Simulation summary

## magnesium fluorotitanate (MgTiF$_6$) (No. 148)
DFT (PBEsol) results
calculated largest energy gap near the Fermi level: 4.721 eV
calculated HOMO-LUMO energy gap ΔE$_{HL}$: 4.721 eV

## MgHg$_3$Se$_2$Te$_2$ (No. 25), neutral antisite tellurium on the mercury sublattice (TeHg) (next to 4 Se), 32-atom simulation cell
hybrid DFT (HSE06) results
calculated largest energy gap near the Fermi level: 0.809 eV
calculated HOMO-LUMO energy gap ΔE$_{HL}$: 0.809 eV

## Pt$_2$SSe (No. 115), oxygen substituting for sulfur (OS), substituted fraction x = 1/8
hybrid DFT (HSE06) results
calculated largest energy gap near the Fermi level: 1.427 eV
calculated HOMO-LUMO energy gap ΔE$_{HL}$: 1.427 eV

## tellurium (Te) (No. 19), substitutional antimony dopant (SbTe) (site 2 of 4), substituted fraction x = 1/32
DFT (LDA) results
calculated largest energy gap near the Fermi level: 0.473 eV
calculated HOMO-LUMO energy gap ΔE$_{HL}$: 0.000 eV
experiment: Te (P3121): band gap 0.34 eV (at 10 K, by optical absorption, on a single crystal)

## BiGaO$_3$ (bismuth gallium oxide) (No. 14)
LMBJ results
calculated largest energy gap near the Fermi level: 4.466 eV
calculated HOMO-LUMO energy gap ΔE$_{HL}$: 4.466 eV

## In4P3Sb (Amm2)
r²SCAN+rVV10 results
calculated largest energy gap near the Fermi level: 0.274 eV
calculated HOMO-LUMO energy gap ΔE$_{HL}$: 0.274 eV

## Cd$_7$S$_3$SeTe$_3$ (No. 8)
B3LYP results
calculated largest energy gap near the Fermi level: 0.984 eV
calculated HOMO-LUMO energy gap ΔE$_{HL}$: 0.984 eV

## ZrBrCl, two-dimensional crystal
HISS results
calculated largest energy gap near the Fermi level: 1.215 eV
calculated HOMO-LUMO energy gap ΔE$_{HL}$: 1.215 eV

## SrAl$_2$Te$_4$ (strontium aluminum telluride) (No. 66), neutral tellurium vacancy (VTe) (site 2 of 2), 28-atom simulation cell
optB88-vdW results
calculated largest energy gap near the Fermi level: 1.054 eV
calculated HOMO-LUMO energy gap ΔE$_{HL}$: 1.054 eV

## La2GeBr2 (P-3m1)
r²SCAN+rVV10 results
calculated largest energy gap near the Fermi level: 0.563 eV
calculated HOMO-LUMO energy gap ΔE$_{HL}$: 0.563 eV

## WMo3Se7Te (Pm)
B1WC results
calculated largest energy gap near the Fermi level: 1.580 eV
calculated HOMO-LUMO energy gap ΔE$_{HL}$: 1.580 eV

## half-Heusler NbIrGe, neutral antisite iridium on the germanium sublattice (IrGe), 48-atom simulation cell
hybrid DFT (HSE06) results
calculated largest energy gap near the Fermi level: 0.300 eV
net spin magnetisation per cell: 1 μB
largest on-site spin moment: 0.540 μB